Simulation summary

DFT (PBEsol) predicts that a C_O center in Hf6O [#163] (1 in 6) has a substitution energy of 3.91 eV.

DFT (PBE) predicts that the (010) surface of Cd2Hg3Se2Te3 [Cm] (4.6 Å film) has a surface energy of 0.11 J/m2.

r2SCAN meta-GGA predicts that the (010) surface of Mo3W2Nb [#35] (4.5 Å film) has a work function of 4.55 eV.

HSE06@PBE gives rhombohedral WS2 a calculated band gap of 1.35 eV. Experimentally, WS2 (R3m) has an optical gap of 2.07 eV (3R).

SevenNet-l3i5 (machine-learned potential) gives LuZrPt4 [C2/m] a formation energy of -1.08 eV/atom.

DFT (PBE) gives a B_C center (next to 3 Hf, 1 Nb and 2 Ta) in ordered HfTa0.5Nb0.5C2 [#10] (25% B) a density of states within about 0.4 eV of the Fermi level of 0.262 states/eV per atom.

PBE+D3(BJ) predicts that a free-standing 2D crystal of 2H-TaS2 [#194] (2 layers) has a density of states within about 0.2 eV of the Fermi level of 0.737 states/eV per atom.

DFT (PBE) gives the (111) surface of VPt3 [Pm-3m] (13.6 Å film) a mean distance to the nearest neighbour of 2.686 Å, a distance between the film's outermost nuclei of 11.32 Å and a shortest distance between two atoms of 2.597 Å.

SevenNet-l3i5 (machine-learned potential) gives marcasite-type FeSe2 a volume of 16.7 Å³/atom. Measurements on it find a volume of 16.61 Å³/atom (diffraction).

LAK gives a neutral S vacancy (site 3 of 3) in As2S3 [C2/m] (30-atom cell, As-rich) (remark: doubtful: it includes the strain energy of another functional's geometry) a formation energy of 0.70 eV.

SCAN predicts that an I_Te center (site 3 of 5) in ordered Hf0.6Zr0.4STe [#156] (20% I) has a density of states within about 0.4 eV of the Fermi level of 0.314 states/eV per atom.

r2SCAN+rVV10 gives a neutral In_i center in ordered In0.6Al0.4As0.6Sb0.4 [#8] (30-atom cell, from the pure elements) (remark: doubtful: it includes the strain energy of another functional's geometry) a formation energy of 2.12 eV.